## cubic RbPbBr3 [Pm-3m]
GW (G0W0 from PBE) results
calculated direct gap Eg,dir: 2.645 eV

## InO3Sc [Cc]
r2SCAN+rVV10 results
remark: doubtful
directionally averaged hole effective mass (harmonic mean): 2.481 m_e

## GaO3Sc [R32]
MACE-MPA-0 (machine-learned potential) results
bulk modulus B0: 177 GPa

## Cu2S4SnZn [I-4], ε_biax = -0.8% in the (001) plane
DFT-PBEsol results
cell length a: 5.339 Å
c lattice constant: 10.88 Å
crystal density: 4.706 g cm⁻³
average nearest-neighbour interatomic distance: 2.302 Å
min. Cu–1NN distance: 2.275 Å
maximum distance from Cu to its first-shell neighbors: 2.277 Å
observed: unstrained Cu2S4SnZn (I-4): a = 5.425, c = 10.867 Å (powder X-ray diffraction), density 4.404 g/cm³ (single crystal)

## Ge7Sn [P3m1]
DFT (LDA) results
wavenumber of the lowest-lying optical phonon at the Brillouin zone centre (negative if imaginary): 40.32 cm⁻¹

## Nb8CN7 [P-3m1], +1.5% shear strain between [1-100] and [0001]
DFT-PBE results
mean density of states in a window of roughly ±0.4 eV centred on EF: 0.274 states/eV per atom
E_strain: 1.378 meV per atom
shear stress component: 2.686 GPa

## PtAl [P4/mmm]
MACE-MPA-0 (machine-learned potential) results
V/N: 14.7 Å³/atom

## AlGaInSb3 [Imm2], uniaxial strain ∥ [001]: +1%
DFT-PBE results
calculated energy gap: 0.25 eV